With r²SCAN, we obtain for Sc2(NH2)F5 (space group C2) a B_0 of 26 GPa.

With r²SCAN, we obtain for ordered Ba₂.₅Sr₀.₅MgSi₂O₈ (space group P3m1) a formation energy of -3.2 eV per atom.

Calculations on tellurium trioxide (TeO₃) (space group Fd-3m) with HSE yield a calculated E_g (direct) of 2.56 eV and a calculated SOC-corrected band gap of 2.19 eV. In the lab, TeO3 (VF3-type rhombohedral (phase I, beta-TeO3), R-3c) shows a band gap of 3.25 eV (powder).

With r²SCAN, we obtain for CaCoO₆Zr₂ (space group R-3) a V/N of 13 Å3/atom.